First-principles data

With r²SCAN, we obtain for C1 Ge12 Ni48 Ta4 (space group P4mm, no. 99) (spin-restricted) an atomic volume of 11.2 Å3/atom.
With r²SCAN, we obtain for Al2 Be1 O4 (space group Pmma, no. 51) an atomic volume of 8.2 Å3/atom. Measurements on Al2 Be1 O4 (Pnma) find a volume of 8.14 Å³/atom (diffraction).